Volume: calculated and measured

La4Si2O7S3 (I41/amd): calculated: r2SCAN meta-GGA 16.68 Å³/atom | lab: 16.44 Å³/atom (diffraction)
C6H12ClNO2 (P21): calculated: r2SCAN+rVV10 8.66 Å³/atom | lab: 9.16 Å³/atom (173 K, diffraction)
Cs3W2Cl9 (P63/mmc): calculated: r2SCAN+U+rVV10 29.01 Å³/atom | lab: 28.83 Å³/atom (diffraction)
La3NiInS7 (P63): calculated: r2SCAN meta-GGA 23.57 Å³/atom | lab: 23.34 Å³/atom (173 K, diffraction)
K2CaAs2O7 (P21/c): calculated: r2SCAN meta-GGA 15.77 Å³/atom | lab: 15.85 Å³/atom (diffraction)
CdC5N4H5Cl3 (P21/c): calculated: r2SCAN+rVV10 13.22 Å³/atom | lab: 13.74 Å³/atom (298 K, diffraction)
antifluorite Na2Se: calculated: HSE06 hybrid DFT 26.14 Å³/atom; PBE0 26.14 Å³/atom; DFT (PBEsol) 25.95 Å³/atom | lab: 26.31 Å³/atom (diffraction)
LiB5O7(OH)2 (P21/c): calculated: r2SCAN meta-GGA 9.96 Å³/atom | lab: 10.04 Å³/atom (diffraction)